Calculated properties

Calculations on tetragonal Au3PbGe [P4mm, #99] with GGA-PBE yield a mean atomic volume of 22 Å³/atom.
Calculations on YAsS [Pnma] with r²SCAN+rVV10 yield a mean atomic volume of 21 Å³/atom.
Calculations on tetragonal SrGa2Cl8 [I-4, #82] with r²SCAN+rVV10 yield a mean atomic volume of 26 Å³/atom.
Calculations on orthorhombic CdIBr [Pmmn, #59] with r²SCAN+rVV10 yield a mean atomic volume of 34 Å³/atom.
With r²SCAN+rVV10, we obtain for triclinic Hf3Cl10 [P-1, #2] a mean atomic volume of 28 Å³/atom.
With r²SCAN+rVV10, we obtain for ThCr2Si2-type SrCo2P2 a mean atomic volume of 16 Å³/atom. Measurements on it find a volume of 16.71 Å³/atom (diffraction).
With r²SCAN+rVV10, we obtain for hexagonal NaBaBi [P63/mmc, #194] a mean atomic volume of 36 Å³/atom. Experimentally, NaBaBi (P-62m) has a volume of 36.16 Å³/atom (diffraction).
With r²SCAN+rVV10, we obtain for monoclinic Rb3(NO2)I2 [C2, #5] a mean atomic volume of 34 Å³/atom.